DFT results

Ti4MnIr, (110) slab, t ≈ 8 Å, outermost Ir atoms replaced with Cu / DFT (PBEsol) / work function φ: 4.25 eV
Au4Zn3In (P4/mmm, tetragonal), neutral vacancy on the zinc sublattice (site 1 of 3), 32-atom supercell, referenced to the pure elements / PET-OMat-S (machine-learned potential) / formation energy E_f: 0.36 eV
MgAg2GeSe4 (I-4) / r2SCAN meta-GGA / elastic-constant Debye temperature T_D: 189.5 K
Ag3Te2 (0 0 1) surface (P-421m, tetragonal), 10.2 Å thick film / PET-OMAD-S (machine-learned potential) / E_surf: 0.26 J/m²
TaFe4Zn (F-43m, cubic), neutral vacancy on the tantalum sublattice, supercell size: 24 atoms / PBEsol+DMFT / largest lasting magnetic moment of any d shell in the paramagnetic regime: 1.315 Bohr magnetons / largest unscreened (instantaneous) d-shell local moment: 2.129 Bohr magnetons
Ca2CoIn8 (P4/mmm, tetragonal), neutral indium self-interstitial, 33-atom supercell, referenced to the pure elements / HSE06 hybrid DFT (remark: doubtful: it includes the strain energy of another functional's geometry) / formation energy E_f: 1.84 eV
HfZr2TiN2 (Amm2, orthorhombic), carbon replacing nitrogen (next to 2 Hf, 2 Ti and 2 Zr), substituted fraction x = 1/8 / r2SCAN meta-GGA / DOS near E_F (about ±0.4 eV): 0.478 states/eV per atom
Mn2CrGeS6 (R3, rhombohedral), neutral chromium-on-manganese antisite defect (site 1 of 2), 30-atom supercell, referenced to the pure elements / r2SCAN meta-GGA (remark: doubtful) / formation energy E_f: -0.34 eV
YFe2Ge2 (I4/mmm), Co substituting for Fe, 1 in 10 / DFT (PBEsol) / length of lattice vector a: 3.950 Å / unit-cell parameter c: 9.906 Å / average bond length at the dopant site (4 nearest neighbors): 2.301 Å / ΔV/V (per-atom volumes): -0.134 %
MgPt2Si2 (C2/m, monoclinic) / OFR2 / DOS near E_F (about ±0.4 eV): 0.279 states/eV per atom
Co5Te6 (10-11) surface (R-3, rhombohedral), 10.8 Å thick film / HSE06 hybrid DFT / DOS near E_F (about ±0.2 eV): 0.365 states/eV per atom
W2Pt4Ni3, (100) slab, around 8 Å in thickness, indices relative to the ordered structure's axes, outermost Ni exchanged for Cu / HSE06 hybrid DFT / DOS near E_F (about ±0.2 eV): 0.342 states/eV per atom
Ti4CrCN4 (C2/m), neutral C-on-N antisite (next to 2 Cr and 4 Ti), 30-atom cell, from the pure elements / BEEF-vdW (remark: not the ground state; doubtful: it includes the strain energy of another functional's geometry) / formation energy E_f: 1.29 eV
CaZnIn4, (110) slab, around 13 Å in thickness, indices relative to the ordered structure's axes, outermost Ca exchanged for Li / HSE06 hybrid DFT / work function φ: 3.97 eV
orthorhombic calcium titanate, arsenic replacing oxygen (5-fold site), substituted fraction x = 1/24 / DFT (PBEsol) / total spin magnetic moment of the cell: 1 Bohr magnetons / highest spin magnetic moment among all atomic sites: 0.344 Bohr magnetons
Li3Ag2Cu (Amm2, orthorhombic) / HISS / calculated band gap: 0.00 eV
Fe7Ga3 (1 1 0) surface (C2/m, monoclinic), 10.5 Å thick film / r2SCAN meta-GGA (remark: doubtful) / spin polarization near the Fermi level: -34.95 %
Mg5HfAg4 (P4/mmm), neutral Hf vacancy, 40-atom cell, from the pure elements / SevenNet-l3i5 (machine-learned potential) / formation energy E_f: 1.29 eV
ordered Mo0.75W0.25Pt (Fmm2, orthorhombic) / PET-OMAD-S (machine-learned potential) / formation energy: -0.33 eV/atom
Hf4ZrSe10 (C2/m), sheet, 1 layer / PBE0@PBE / ionization energy: 6.37 eV
AgAsS (0 0 1) surface (Pnma, orthorhombic), 5.9 Å thick film / r2SCAN meta-GGA (remark: doubtful) / work function φ: 4.62 eV
Ba2BiTaO6 (R-3, rhombohedral), neutral vacancy on the oxygen sublattice, supercell size: 40 atoms / DFT (PBEsol) / calculated max. energy gap near E_F: 1.369 eV / calculated ε(lowest unoccupied) − ε(highest occupied): 1.369 eV; vs experiment: Ba2BiTaO6 (R-3): band gap 3.2 eV (film, 40 nm, optical absorption)
Co2NiAgAl4 (C2/m, monoclinic), iron replacing cobalt, substituted fraction x = 1/8 / HSE06 hybrid DFT / DOS near E_F (about ±0.4 eV): 0.228 states/eV per atom / spin polarization near the Fermi level: -9.12 % / total spin magnetic moment of the cell: 10.05 Bohr magnetons / highest spin magnetic moment among all atomic sites: 1.852 Bohr magnetons
w-boron nitride (P63mc, hexagonal), fluorine replacing nitrogen, substituted fraction x = 1/36 / HSE06 hybrid DFT / calculated max. energy gap near E_F: 3.481 eV / calculated ε(lowest unoccupied) − ε(highest occupied): 2.288 eV; vs experiment: undoped BN (hexagonal, P63/mmc): band gap 6.4 eV (approximate)